Calculated properties

DFT (r2SCAN) run on La₄ScZn (P4/mmm) finished: net moment = 0.03 μB per atom
DFT (r2SCAN) run on Sr₈In₂Ga (C2/m) finished: net moment = 0.09 μB per atom
DFT (r2SCAN) run on Y6AgIn2 (P42/mnm) finished: net moment = 0.15 μB per atom
DFT (r2SCAN) run on Gd₅Rh₃ (P6₃/mcm) finished: net moment = 4.62 μB per atom
r2SCAN+rVV10 run on CuSb₂Xe₄F₂₀ (I4̄) finished: net moment = 0.04 μB per atom
r2SCAN+U run on LuNiO3 (Imma) finished: net moment = 0.20 μB per atom
DFT (r2SCAN) run on SrCo6S8 (R-3) finished: net moment = 0.00 μB per atom
DFT (r2SCAN) run on Fe₆Si₅ (C2/m) finished: net moment = 0.98 μB per atom
DFT (r2SCAN) run on Ce₂CoZrS₅ (Cmc2₁) finished: net moment = 0.01 μB per atom
DFT (r2SCAN) run on NaPu(PO₄)₂ (C2/m) finished: net moment = 0.25 μB per atom
r2SCAN+rVV10 run on C12H8Br2N4Ni (Pnnm) finished: net moment = 0.07 μB per atom
DFT (r2SCAN) run on MnFeCoSi (F-43m) finished: net moment = 1.58 μB per atom [measured: saturation moment per atom = 1.012 μB (5 K, SQUID magnetometry)]
DFT (r2SCAN) run on Ag₂TaV₂S₆ (P1̄) finished: net moment = 0.00 μB per atom
r2SCAN+U run on LuFe2O4 (C2/m) finished: net moment = 0.00 μB per atom [measured: LuFe2O4 (R-3m): net moment = 0.414 μB/atom (a saturated moment, from the magnetisation)]
DFT (r2SCAN) run on GdURu₂ (P4/mmm) finished: net moment = 2.10 μB per atom
DFT (r2SCAN) run on LaGe (Pnma) finished: net moment = 0.00 μB per atom